Relaxed structures from a DFT study of Re on Ce's site in CeO2 (Fm-3m)

They can include metastable forms and reference structures, such as a clean host or a free molecule. Learned potentials proposed many of the starting structures, and made any amorphous part.

A periodic cell (Ce19O40Re, charge +3), relaxed in r2SCAN with forces of up to 0.34 eV/Å left:
60
Lattice="-2.7188 5.4377 8.1565 8.1565 5.4377 2.7188 -8.1565 5.4377 -2.7188" pbc="T T T"
O -7.08 6.486 -1.645
O -4.223 6.78 -1.351
O -4.009 4.056 -1.323
Ce -2.795 8.077 -0.088
Re 0.031 0.051 0.035
Ce -5.415 5.351 0.045
Ce 0.002 5.44 0.004
Ce -2.708 2.747 0.09
O -1.017 9.869 0.989
O -6.813 6.833 1.24
O 1.307 3.915 1.337
O -1.333 6.985 1.324
O -3.939 9.488 1.347
O -4.069 4.065 1.355
O -1.374 4.215 1.437
O 1.435 6.672 1.375
O -4.094 6.764 1.408
O 1.5 9.375 1.461
Ce 2.763 5.38 2.723
Ce 0.093 8.134 2.715
Ce -5.433 8.156 2.722
Ce -2.752 10.958 2.731
Ce -0.077 2.8 2.796
Ce -2.715 5.501 2.765
O -1.369 9.542 3.914
O -1.311 6.825 4.032
O 1.408 4.112 4.102
O 1.37 6.811 4.071
O 4.056 6.783 4.083
O -6.937 9.492 4.097
O -4.125 9.548 4.065
O 1.361 9.536 4.12
O -4.086 12.241 4.081
O -1.399 12.258 4.132
O -1.342 4.103 4.244
O -4.057 6.828 4.214
O 6.742 6.939 4.19
O -9.894 9.874 4.418
Ce 0.039 5.532 5.428
Ce -2.633 8.23 5.363
Ce 2.721 8.16 5.439
Ce -5.48 10.819 5.437
Ce 0.003 10.94 5.397
Ce -2.819 13.554 5.436
O -1.285 6.946 6.705
O 4.088 9.541 6.733
O -1.347 9.657 6.72
O 1.391 6.783 6.794
O -4.03 9.311 6.82
O 1.354 9.506 6.793
O -4.141 12.061 6.795
O 1.377 12.207 6.752
O -1.378 12.423 6.838
O -3.761 6.413 7.126
Ce -0.004 8.195 8.068
Ce 2.694 10.78 8.108
Ce 0.075 13.519 8.241
O 3.864 9.275 9.338
O 1.267 9.504 9.483
O 1.515 12.218 9.508

A periodic cell (Ce19O40Re, charge +2, atomic moments summing to 0.9 μB), relaxed in r2SCAN:
60
Lattice="-2.7188 5.4377 8.1565 8.1565 5.4377 2.7188 -8.1565 5.4377 -2.7188" pbc="T T T"
O -6.977 6.429 -1.553
O -4.178 6.804 -1.35
Ce -2.761 8.101 -0.073
Re 0.001 0.217 0.003
Ce -5.398 5.352 0.045
Ce 0.001 5.429 0.001
Ce -2.709 2.745 0.051
O -0.99 9.88 0.992
O 1.308 3.901 1.341
O -4.071 4.053 1.345
O -6.804 6.838 1.265
O 3.974 4.092 1.355
O -1.376 4.202 1.435
O 1.399 6.631 1.352
O -4.085 6.769 1.407
O -1.345 6.964 1.354
O -3.942 9.494 1.354
O 1.613 9.245 1.583
Ce 2.749 5.402 2.729
Ce 0.09 8.136 2.714
Ce -5.437 8.159 2.72
Ce -2.719 10.938 2.703
Ce -0.05 2.786 2.783
Ce -2.717 5.494 2.754
O -1.374 9.532 3.918
O 1.405 4.114 4.096
O -1.323 6.819 4.085
O 1.376 6.812 4.078
O 4.098 6.782 4.084
O 6.842 6.936 4.066
O -6.933 9.495 4.085
O -4.122 9.552 4.063
O -4.092 12.249 4.08
O -1.393 12.257 4.074
O -1.342 4.094 4.239
O -4.069 6.839 4.174
O 1.35 9.551 4.161
O -9.888 9.881 4.445
Ce -2.667 8.223 5.375
Ce 2.72 8.157 5.438
Ce -5.466 10.84 5.428
Ce 0.001 10.932 5.404
Ce -2.806 13.573 5.443
Ce 0.002 5.501 5.455
O -1.34 9.64 6.724
O 4.09 9.552 6.716
O 1.343 6.783 6.794
O -1.4 6.938 6.811
O -4.025 9.335 6.816
O -6.691 9.528 6.804
O 1.355 9.491 6.812
O -4.115 12.065 6.807
O 1.368 12.207 6.752
O -1.371 12.402 6.804
O -3.894 6.424 6.993
Ce -0.007 8.184 8.108
Ce 2.68 10.791 8.113
Ce 0.044 13.54 8.231
O 3.82 9.238 9.288
O 1.462 12.243 9.507

A periodic cell (Ce19O40Re, charge -1), relaxed in r2SCAN with forces of up to 0.16 eV/Å left:
60
Lattice="-2.7188 5.4377 8.1565 8.1565 5.4377 2.7188 -8.1565 5.4377 -2.7188" pbc="T T T"
O -4.15 4.056 -1.339
O -6.471 7.154 -1.047
Ce -2.715 2.719 -0.027
Ce -5.43 5.494 0.001
Ce -2.715 8.141 0.029
O 1.152 9.979 1.142
O 1.374 4.272 1.341
O -1.352 9.486 1.299
O -1.364 3.978 1.36
O -4.072 4.084 1.399
O -1.368 6.745 1.429
O -4.081 6.809 1.362
O 4.054 6.802 1.368
O 1.347 7.009 1.35
O -4.078 9.526 1.373
O -6.819 6.759 1.47
Ce 0.06 2.729 2.72
Ce -2.721 5.405 2.741
Ce 2.74 5.471 2.729
Ce -5.438 8.155 2.73
Ce -0.028 8.18 2.727
Ce -2.688 10.834 2.704
O 7.229 6.569 3.869
O 1.368 9.491 3.992
O -1.383 12.241 3.982
O -1.347 4.086 4.075
O 1.371 4.075 4.088
O -4.079 6.783 4.073
O 1.41 6.787 4.069
O 4.219 6.807 4.082
O -9.584 9.494 4.069
O -6.812 9.542 4.082
O -4.071 9.495 4.091
O -1.366 9.513 4.061
O -4.12 12.209 4.07
O -1.34 6.813 4.22
Ce 2.722 8.158 5.434
Ce -5.442 10.886 5.429
Ce 0.004 10.857 5.43
Ce -2.69 13.569 5.409
Ce -0.011 5.413 5.46
Ce -2.757 8.132 5.474
O -4.095 6.745 6.801
O 1.275 6.825 6.774
O -1.365 9.411 6.781
O -4.115 9.524 6.794
O 1.369 9.543 6.756
O -6.683 12.197 6.767
O -1.336 12.184 6.754
O -4.04 12.291 6.806
O 1.356 12.269 6.841
O 4.075 9.492 6.856
O -1.574 6.574 7.222
Ce -0.021 13.635 8.127
Ce 0.018 8.173 8.204
Ce -2.719 10.892 8.155
Ce 2.697 10.908 8.153
O 1.418 9.508 9.517
O 4.2 9.641 9.636
Re 5.315 10.759 10.752

A periodic cell (Ce19O40Re, charge +3), relaxed in r2SCAN with forces of up to 0.15 eV/Å left:
60
Lattice="-2.7188 5.4377 8.1565 8.1565 5.4377 2.7188 -8.1565 5.4377 -2.7188" pbc="T T T"
O -7.107 6.484 -1.597
O -4 4.063 -1.295
O -4.229 6.78 -1.326
Ce -2.794 8.077 -0.061
Ce 0.008 5.437 0.03
Ce -2.719 2.761 0.128
Ce -5.41 5.352 0.077
O -0.967 9.943 0.987
O -6.812 6.83 1.265
O 1.313 3.902 1.363
O -4.073 4.069 1.393
O 3.995 4.062 1.357
O 1.432 6.663 1.402
O -4.091 6.767 1.439
O -1.332 7.02 1.357
O -3.925 9.489 1.37
O -1.366 4.258 1.457
O 1.529 9.36 1.491
Ce 0.099 8.13 2.744
Ce -5.435 8.155 2.748
Ce -0.085 2.807 2.832
Ce 2.761 5.386 2.75
Ce -2.716 5.503 2.793
Ce -2.762 10.971 2.764
O -1.372 9.538 3.927
O 1.415 4.112 4.129
O -1.316 6.829 4.084
O 1.362 6.811 4.1
O 4.026 6.778 4.107
O -6.927 9.484 4.123
O -4.126 9.545 4.093
O 1.356 9.536 4.149
O -4.097 12.244 4.111
O -4.057 6.83 4.243
O -1.397 12.248 4.183
O -1.349 4.101 4.265
O 6.66 7.028 4.293
O -9.841 9.809 4.412
Ce 0.047 5.514 5.447
Ce -2.647 8.233 5.391
Ce 0 10.933 5.427
Ce 2.715 8.159 5.465
Ce -5.478 10.812 5.463
Ce -2.818 13.546 5.462
O -1.339 9.616 6.741
O 1.372 6.782 6.818
O -1.332 6.863 6.789
O -4.026 9.314 6.845
O 1.353 9.499 6.825
O 4.085 9.543 6.765
O -4.144 12.063 6.824
O 1.379 12.2 6.775
O -1.379 12.394 6.872
O -3.783 6.428 7.169
Re -2.62 5.499 8.139
Ce -0.003 8.188 8.109
Ce 2.692 10.778 8.138
Ce 0.082 13.508 8.27
O 3.885 9.287 9.376
O 1.518 12.216 9.537

A periodic cell (Ce19O40Re, charge +2, atomic moments summing to 0.9 μB), relaxed in r2SCAN:
60
Lattice="-2.7188 5.4377 8.1565 8.1565 5.4377 2.7188 -8.1565 5.4377 -2.7188" pbc="T T T"
O -7.153 6.568 -1.557
O -4.039 4.051 -1.316
O -4.219 6.779 -1.338
Ce -2.78 8.092 -0.058
Ce -5.417 5.375 0.043
Ce 0.007 5.431 0.018
Ce -2.717 2.722 0.095
O -1.048 9.88 1.067
O -6.798 6.824 1.268
O -1.337 6.989 1.346
O 1.44 9.49 1.341
O 1.32 3.948 1.36
O -4.073 4.055 1.366
O 3.993 4.07 1.355
O -1.361 4.245 1.42
O 1.428 6.726 1.392
O -4.09 6.757 1.424
O -3.962 9.47 1.368
Ce 2.74 5.393 2.736
Ce -5.434 8.146 2.736
Ce 0.058 8.153 2.715
Ce -2.751 10.936 2.743
Ce -0.084 2.784 2.802
Ce -2.721 5.475 2.767
O -1.373 9.505 3.961
O 1.407 4.107 4.113
O -1.34 6.801 4.054
O 1.334 6.817 4.085
O 3.998 6.755 4.077
O -6.919 9.476 4.105
O -4.129 9.524 4.087
O 1.364 9.532 4.082
O -4.081 12.229 4.084
O -1.352 4.079 4.211
O -4.067 6.807 4.234
O -1.371 12.213 4.186
O 6.582 7.056 4.341
O -9.859 9.765 4.274
Ce 0.035 5.505 5.431
Ce 2.717 8.148 5.44
Ce -2.651 8.179 5.418
Ce -5.468 10.804 5.447
Ce 0.005 10.911 5.423
Ce -2.808 13.537 5.441
Re -10.706 10.821 5.491
O -1.236 6.882 6.748
O 4.085 9.532 6.748
O 1.41 6.767 6.808
O -4.046 9.298 6.828
O 1.36 9.491 6.801
O -1.346 9.605 6.753
O -4.134 12.04 6.811
O 1.374 12.198 6.767
O -1.371 12.365 6.858
O -3.725 6.374 7.19
Ce 0.001 8.178 8.101
Ce 2.716 10.779 8.156
Ce 0.067 13.523 8.222
O 3.86 9.236 9.35
O 1.504 12.217 9.506

A periodic cell (Ce19O40Re, charge +1, atomic moments summing to 1.9 μB), relaxed in r2SCAN with forces of up to 0.14 eV/Å left:
60
Lattice="-2.7188 5.4377 8.1565 8.1565 5.4377 2.7188 -8.1565 5.4377 -2.7188" pbc="T T T"
O -7.15 6.44 -1.622
O -4.222 6.827 -1.339
Ce -5.465 5.399 0.003
Ce -0.023 5.456 -0.004
Ce -2.76 8.168 -0.041
Ce -2.75 2.776 0.063
O -1.039 9.917 1.106
O 1.326 3.902 1.344
O -6.81 6.845 1.254
O -1.375 7.005 1.33
O -4.109 4.088 1.358
O 4.05 4.087 1.356
O -1.374 4.271 1.397
O 1.365 6.639 1.357
O -4.095 6.802 1.404
O -3.977 9.511 1.355
O 1.581 9.255 1.566
Ce 2.716 5.418 2.725
Ce -2.747 5.504 2.738
Ce -5.458 8.175 2.714
Ce 0.036 8.173 2.714
Ce -2.739 10.963 2.722
Ce -0.077 2.754 2.753
O -1.375 6.812 4.038
O -1.407 9.525 3.975
O 1.385 4.121 4.082
O 1.316 6.833 4.078
O 3.981 6.784 4.065
O -6.898 9.497 4.067
O -4.146 9.555 4.071
O -4.096 12.272 4.077
O -1.375 4.085 4.181
O -4.1 6.837 4.177
O 1.321 9.569 4.153
O -1.377 12.236 4.163
O 6.557 7.096 4.299
O -9.705 9.719 4.362
Ce -0.013 5.488 5.423
Ce -2.707 8.206 5.4
Ce 2.686 8.172 5.441
Ce -5.477 10.863 5.429
Ce -0.016 10.911 5.429
Ce -2.779 13.6 5.447
O -1.403 6.818 6.72
O 1.331 6.788 6.798
O -4.064 9.45 6.801
O 1.327 9.498 6.833
O -6.73 9.557 6.791
O -1.369 9.574 6.754
O 4.048 9.55 6.774
O -4.159 12.209 6.786
O 1.352 12.217 6.753
O -1.396 12.341 6.833
O -3.93 6.63 7.078
Re -2.745 5.454 7.973
Ce -0.049 8.143 8.118
Ce 2.685 10.845 8.147
Ce 0.028 13.561 8.214
O 4.07 9.528 9.465
O 1.423 12.255 9.504

A periodic cell (Ce19O40Re, charge +1, atomic moments summing to 1.9 μB), relaxed in r2SCAN with forces of up to 0.19 eV/Å left:
60
Lattice="-2.7188 5.4377 8.1565 8.1565 5.4377 2.7188 -8.1565 5.4377 -2.7188" pbc="T T T"
O -4.146 4.049 -1.355
O -6.725 6.803 -1.299
Ce -2.746 2.733 -0.056
Ce 0.008 5.424 0.004
Ce -5.41 5.461 0.013
Ce -2.692 8.151 0.042
Re 0.066 10.77 0.098
O 1.204 9.68 1.182
O -4.069 6.804 1.325
O 1.322 6.857 1.344
O -1.338 3.937 1.357
O -4.082 4.085 1.404
O 1.408 4.105 1.365
O -1.368 6.699 1.406
O 3.978 6.748 1.375
O -6.789 6.751 1.387
O -1.331 9.431 1.409
O -4.064 9.516 1.363
Ce 0.059 2.688 2.7
Ce -2.714 5.385 2.733
Ce 2.738 5.438 2.73
Ce -5.427 8.129 2.716
Ce -2.712 10.812 2.716
Ce -0.025 8.098 2.758
O 7.039 6.528 3.72
O -1.365 12.215 3.946
O -4.052 6.735 3.985
O -9.455 9.375 4.048
O 1.367 9.464 4.008
O -1.34 4.049 4.064
O 1.364 4.031 4.072
O 1.416 6.747 4.091
O 4.186 6.803 4.096
O -6.768 9.51 4.074
O -4.073 9.48 4.077
O -1.365 9.495 4.101
O -4.121 12.186 4.081
O -1.328 6.775 4.186
Ce -0.005 5.355 5.444
Ce -2.776 8.145 5.438
Ce 2.727 8.132 5.445
Ce 0.015 10.808 5.42
Ce -5.45 10.888 5.433
Ce -2.666 13.561 5.408
O -4.359 7.092 6.532
O -1.345 12.108 6.736
O 1.235 6.788 6.801
O -1.353 9.36 6.811
O 1.368 9.507 6.758
O -4.088 9.681 6.812
O -6.75 12.212 6.798
O 1.368 12.223 6.803
O -4.041 12.413 6.815
O 4.085 9.46 6.896
O -1.731 6.496 7.042
Ce 2.714 10.915 8.146
Ce 0.004 13.55 8.112
Ce 0.023 8.146 8.202
O 1.459 9.477 9.502
O 4.321 9.895 9.754

A periodic cell (Ce19O40Re, charge -1), relaxed in r2SCAN with forces of up to 0.25 eV/Å left:
60
Lattice="-2.7188 5.4377 8.1565 8.1565 5.4377 2.7188 -8.1565 5.4377 -2.7188" pbc="T T T"
O -6.987 6.573 -1.731
O -4.08 4.064 -1.34
O -4.175 6.798 -1.34
Ce -5.445 5.389 0.002
Ce -0.007 5.443 0.014
Ce -2.764 8.111 -0.046
Ce -2.687 2.693 0.05
Re -0.059 10.827 0.186
O -1.213 9.668 1.145
O -6.8 6.815 1.243
O -4.072 4.047 1.34
O -1.347 6.868 1.323
O 1.328 3.984 1.362
O -1.372 4.107 1.409
O 4.017 4.091 1.357
O 1.422 6.735 1.376
O -4.092 6.76 1.406
O -4.007 9.481 1.368
O 1.331 9.486 1.393
Ce -0.039 2.738 2.749
Ce 2.74 5.402 2.734
Ce -2.727 5.454 2.732
Ce 0.032 8.137 2.718
Ce -5.444 8.155 2.725
Ce -2.732 10.904 2.741
O -1.379 6.766 3.984
O -1.368 9.503 4
O 1.395 4.094 4.085
O 1.356 6.81 4.086
O 4.077 6.778 4.086
O 6.818 6.765 4.124
O -6.907 9.488 4.083
O -4.124 9.539 4.08
O 1.365 9.524 4.105
O -1.372 12.236 4.115
O -4.053 12.26 4.093
O -1.336 4.057 4.175
O -4.098 6.826 4.177
O -9.805 9.96 4.332
Ce 2.729 8.149 5.438
Ce -2.667 8.172 5.42
Ce -5.459 10.839 5.442
Ce 0.004 10.921 5.415
Ce -0.012 5.502 5.451
Ce -2.775 13.617 5.465
O -1.093 7.129 6.525
O 1.454 6.765 6.823
O -4.074 9.363 6.822
O 1.37 9.508 6.801
O 4.087 9.543 6.761
O -1.373 9.717 6.78
O -4.115 12.105 6.795
O 1.349 12.215 6.759
O -1.38 12.437 6.83
O -3.681 6.482 7.051
Ce 0 8.184 8.099
Ce 2.74 10.826 8.165
Ce 0.015 13.595 8.196
O 3.933 9.351 9.434
O 1.493 12.244 9.506

A periodic cell (Ce19O40Re, charge +3), relaxed in r2SCAN with forces of up to 0.21 eV/Å left:
60
Lattice="-2.7188 5.4377 8.1565 8.1565 5.4377 2.7188 -8.1565 5.4377 -2.7188" pbc="T T T"
O -7.024 6.449 -1.595
O -4.209 6.789 -1.355
Ce -2.788 8.074 -0.09
Re 0.002 0.192 0.001
Ce 0.001 5.433 0.001
Ce -2.711 2.758 0.069
Ce -5.397 5.343 0.056
O -0.943 9.89 0.945
O -6.812 6.836 1.248
O 1.305 3.892 1.337
O 3.975 4.077 1.343
O -1.338 6.986 1.343
O -3.92 9.494 1.349
O -4.073 4.06 1.351
O -1.378 4.208 1.449
O 1.416 6.626 1.357
O -4.091 6.766 1.408
O 1.603 9.258 1.567
Ce 2.762 5.392 2.727
Ce 0.108 8.118 2.728
Ce -5.436 8.155 2.719
Ce -2.748 10.952 2.724
Ce -0.06 2.802 2.796
Ce -2.717 5.5 2.762
O -1.376 9.544 3.891
O 1.414 4.113 4.099
O -1.309 6.827 4.077
O 1.386 6.805 4.076
O 4.096 6.785 4.091
O 6.834 6.921 4.077
O -6.954 9.495 4.09
O -4.131 9.551 4.06
O -4.102 12.242 4.082
O -1.408 12.265 4.081
O -4.061 6.836 4.191
O 1.349 9.546 4.156
O -1.341 4.105 4.266
O -9.932 9.89 4.493
Ce 0.031 5.515 5.434
Ce -2.657 8.24 5.362
Ce 2.72 8.16 5.439
Ce -5.479 10.829 5.431
Ce 0 10.938 5.395
Ce -2.825 13.556 5.431
O 4.091 9.547 6.721
O -1.339 9.645 6.71
O 1.344 6.785 6.786
O -1.394 6.92 6.8
O -4.021 9.329 6.82
O -6.692 9.514 6.816
O 1.356 9.498 6.806
O -4.132 12.063 6.802
O 1.374 12.204 6.75
O -1.379 12.423 6.815
O -3.85 6.449 7.036
Ce -0.006 8.196 8.089
Ce 2.679 10.78 8.102
Ce 0.071 13.512 8.248
O 3.835 9.257 9.308
O 1.492 12.227 9.513

A periodic cell (Ce19O40Re, charge +1, atomic moments summing to 1.9 μB), relaxed in r2SCAN with forces of up to 0.19 eV/Å left:
60
Lattice="-2.7188 5.4377 8.1565 8.1565 5.4377 2.7188 -8.1565 5.4377 -2.7188" pbc="T T T"
O -4.166 4.068 -1.338
O -6.509 7.117 -1.094
Ce -2.733 2.741 -0.042
Ce -5.419 5.507 0.016
Ce 0 5.453 0.001
Ce -2.707 8.145 0.048
O 1.136 9.919 1.12
O -1.353 3.955 1.347
O 1.383 4.27 1.348
O 1.332 7.002 1.347
O -4.076 4.097 1.405
O -1.363 6.709 1.426
O -4.074 6.816 1.356
O 4.036 6.802 1.365
O -1.392 9.426 1.376
O -4.088 9.539 1.37
O -6.813 6.762 1.454
Ce 0.07 2.74 2.724
Ce -2.72 5.401 2.741
Ce 2.744 5.48 2.731
Ce -5.435 8.158 2.729
Ce -2.704 10.822 2.719
Ce -0.041 8.15 2.751
O 7.173 6.534 3.841
O -9.513 9.433 4.019
O 1.363 9.489 3.982
O -1.38 12.24 3.973
O -1.344 4.087 4.055
O 1.366 4.073 4.085
O -4.07 6.777 4.057
O 1.412 6.78 4.08
O 4.215 6.817 4.082
O -6.793 9.545 4.083
O -4.067 9.498 4.09
O -1.368 9.512 4.091
O -4.121 12.212 4.071
O -1.339 6.807 4.22
Ce 2.722 8.159 5.436
Ce 0.006 10.849 5.427
Ce -5.445 10.9 5.434
Ce -2.674 13.563 5.404
Ce 0.002 5.398 5.452
Ce -2.77 8.151 5.465
O -4.153 6.842 6.745
O 1.26 6.83 6.787
O -1.369 9.391 6.805
O 1.374 9.547 6.757
O -4.114 9.575 6.799
O -6.687 12.217 6.787
O -1.341 12.151 6.756
O -4.029 12.33 6.817
O 1.36 12.267 6.836
O 4.083 9.489 6.874
O -1.602 6.541 7.162
Ce 2.703 10.927 8.149
Ce -0.014 13.616 8.115
Ce 0.037 8.194 8.216
O 1.439 9.514 9.516
O 4.256 9.713 9.692
Re 5.37 10.796 10.805

A periodic cell (Ce38O78Re, charge +3), relaxed in r2SCAN with forces of up to 0.11 eV/Å left:
117
Lattice="-8.1565 5.4377 8.1565 -8.1565 -8.1565 5.4377 8.1565 5.4377 8.1565" pbc="T T T"
O -1.015 -1.018 1.001
Ce -2.769 0.104 2.778
O -1.352 -1.331 3.944
O 1.325 1.355 3.93
O -4.048 -4.032 4.04
O -4.083 -1.299 4.089
O -4.114 1.405 4.126
O -1.406 1.406 4.152
Ce -5.389 -5.375 5.348
Ce -2.708 -2.694 5.427
Ce -0.016 0.009 5.43
Ce 2.664 2.702 5.393
Re -8.141 -8.101 5.471
Ce -5.455 0.018 5.464
Ce -2.769 2.75 5.492
O -7.099 -7.093 6.507
O -4.081 -4.063 6.748
O 1.339 1.361 6.726
O -6.808 -4.193 6.784
O -4.081 -1.353 6.802
O -1.365 -1.354 6.8
O -6.801 -1.349 6.803
O -1.374 1.363 6.826
O -6.809 1.501 6.824
O -4.264 4.1 6.833
O -1.456 4.093 6.814
O 1.285 4.084 6.794
O 3.958 4.064 6.768
O -4.082 1.359 6.861
O -7.178 4.422 7.154
Ce -5.458 -2.722 8.142
Ce -0.012 2.732 8.141
Ce -8.254 -5.376 8.212
Ce -8.151 0.021 8.167
Ce -2.709 -0.015 8.175
Ce -2.739 5.443 8.164
Ce 2.728 5.443 8.163
Ce -5.396 2.67 8.266
O -6.839 -4.074 9.514
O -4.119 -4.12 9.479
O -9.543 -4.035 9.539
O -6.795 -1.379 9.521
O -4.088 -1.409 9.513
O -9.509 -1.272 9.519
O -1.329 1.355 9.525
O 1.376 1.375 9.484
O -9.49 1.536 9.51
O -3.992 4.044 9.546
O -1.306 4.074 9.521
O 1.439 4.09 9.512
O 4.246 4.11 9.509
O -6.762 1.292 9.562
O -4.051 1.323 9.566
O -1.358 -1.375 9.65
O -6.66 3.959 9.656
Ce -2.782 -2.825 10.817
Ce 0.09 0.05 10.828
Ce -8.158 -2.691 10.891
Ce -5.401 -0.042 10.91
Ce -10.834 0.057 10.857
Ce -8.061 2.677 10.937
Ce -2.678 2.671 10.902
Ce 2.757 2.768 10.854
Ce -5.388 5.347 10.93
Ce 0.005 5.418 10.869
O -12.16 -1.313 12.216
O -9.469 -1.345 12.242
O -9.483 1.372 12.233
O 1.397 1.435 12.202
O -4.068 4.035 12.247
O -1.347 3.996 12.242
O 1.367 4.106 12.242
O -4.097 6.748 12.22
O -1.388 6.759 12.223
O 1.318 6.801 12.248
O -6.723 -1.364 12.25
O -3.918 -1.382 12.254
O -1.333 1.191 12.253
O -4.067 1.341 12.292
O -6.777 1.35 12.281
O -6.785 4.069 12.31
O -1.04 -1.713 12.56
Ce -0.112 8.1 13.548
Ce -8.166 -0.005 13.62
Ce -5.442 2.71 13.644
Ce 0.009 2.705 13.598
Ce -2.718 5.395 13.59
Ce -2.772 0.043 13.694
O -1.561 9.338 14.765
O -12.392 -1.367 14.932
O -9.529 1.365 14.92
O -1.376 6.717 14.948
O -4.095 6.795 14.912
O -9.595 -1.365 14.95
O -6.85 -1.356 14.968
O -4.156 -1.331 15.003
O -6.816 1.365 15.046
O -4.094 1.365 15.004
O -1.381 1.413 14.977
O -6.816 4.083 14.967
O -4.082 4.081 14.962
O -1.346 4.067 14.958
O -1.459 -1.251 15.067
Ce -2.777 8.113 16.215
Ce -10.921 -0.022 16.268
Ce -8.176 2.72 16.334
Ce -2.721 2.76 16.331
Ce -5.443 5.453 16.28
Ce -5.487 0.024 16.373
O -9.557 1.329 17.577
O -6.787 4.1 17.63
O -4.072 6.82 17.628
O -4.099 1.412 17.704
O -4.074 4.122 17.674
O -6.832 1.375 17.85
Ce -5.399 2.821 19
O -6.689 4.204 20.307

A periodic cell (Ce38O78Re, charge +1, atomic moments summing to 1.9 μB), relaxed in r2SCAN with forces of up to 0.10 eV/Å left:
117
Lattice="-8.1565 5.4377 8.1565 -8.1565 -8.1565 5.4377 8.1565 5.4377 8.1565" pbc="T T T"
Re -0.06 -0.006 0.114
O -1.152 -1.181 1.124
Ce -2.734 0.039 2.734
O 1.347 1.355 3.946
O -4.063 -4.061 4.046
O -1.362 -1.36 3.99
O -4.085 -1.334 4.083
O -4.095 1.375 4.092
O -1.382 1.375 4.097
Ce -5.412 -5.412 5.364
Ce -2.715 -2.71 5.425
Ce -5.446 0.018 5.443
Ce -0.007 -0.003 5.419
Ce 2.696 2.71 5.403
Ce -2.749 2.728 5.453
O -7.011 -7.032 6.48
O 1.349 1.356 6.733
O -6.793 -4.161 6.793
O -4.068 -4.064 6.769
O -4.08 -1.356 6.793
O -1.361 -1.359 6.792
O -6.798 -1.35 6.793
O -4.083 1.359 6.821
O -1.365 1.355 6.797
O -6.802 1.479 6.802
O -4.208 4.077 6.798
O -1.426 4.08 6.796
O 1.309 4.077 6.791
O 3.993 4.071 6.781
O -7.103 4.423 7.069
Ce -5.44 -2.725 8.145
Ce -0.009 2.721 8.14
Ce -8.201 -5.43 8.155
Ce -8.153 0.004 8.155
Ce -2.723 -0.005 8.162
Ce -5.448 2.729 8.206
Ce 2.73 5.434 8.153
O -9.517 -4.068 9.513
O -6.808 -4.083 9.509
O -4.085 -4.103 9.495
O -6.797 -1.376 9.51
O -4.087 -1.386 9.507
O -9.513 -1.32 9.509
O -6.784 1.317 9.527
O -9.509 1.443 9.514
O -4.075 1.352 9.53
O -1.35 1.364 9.504
O 1.369 1.361 9.488
O -4.04 4.065 9.516
O -1.331 4.077 9.511
O 1.406 4.082 9.507
O 4.175 4.083 9.514
O -1.37 -1.357 9.598
O -6.75 4.009 9.606
Ce 0.067 0.012 10.849
Ce -2.721 -2.783 10.858
Ce -8.15 -2.714 10.873
Ce -10.849 0.022 10.86
Ce -5.405 -0.025 10.879
Ce -8.106 2.696 10.889
Ce -2.701 2.685 10.877
Ce 2.739 2.745 10.859
Ce -5.427 5.38 10.872
Ce 0.006 5.434 10.874
O -12.13 -1.353 12.237
O -9.453 -1.361 12.231
O -6.722 -1.367 12.235
O -3.935 -1.372 12.236
O -1.353 1.237 12.229
O -6.782 1.349 12.248
O -9.499 1.356 12.234
O 1.364 1.463 12.225
O -4.077 4.049 12.223
O -1.354 4.023 12.23
O 1.362 4.119 12.232
O -4.088 6.768 12.22
O -1.372 6.782 12.232
O 1.341 6.808 12.235
O -4.067 1.341 12.254
O -6.794 4.07 12.269
O -1.025 -1.652 12.468
Ce -10.881 -2.717 13.592
Ce -8.154 -0.007 13.599
Ce -2.713 -0.006 13.637
Ce -5.434 2.705 13.607
Ce 0.006 2.711 13.588
Ce -2.72 5.411 13.577
Ce -0.062 8.159 13.591
O -1.516 9.375 14.836
O -12.335 -1.354 14.949
O -9.56 -1.363 14.948
O -9.516 1.359 14.928
O -6.806 4.078 14.932
O -4.078 4.071 14.949
O -1.352 4.05 14.949
O -4.084 6.791 14.919
O -6.818 -1.363 14.952
O -4.1 -1.352 14.97
O -1.375 -1.376 14.986
O -4.073 1.349 14.962
O -6.799 1.358 15.001
O -1.364 1.352 14.957
O -1.363 6.727 14.952
Ce -2.745 8.128 16.249
Ce -10.897 -0.015 16.287
Ce -5.456 0.011 16.341
Ce -8.161 2.717 16.312
Ce -2.723 2.724 16.319
Ce -5.44 5.438 16.286
O -9.525 1.352 17.615
O -6.811 4.071 17.588
O -4.077 6.801 17.64
O -4.079 1.378 17.673
O -4.08 4.098 17.67
O -6.801 1.358 17.786
Ce -5.435 2.788 19.024
O -6.578 4.309 20.183
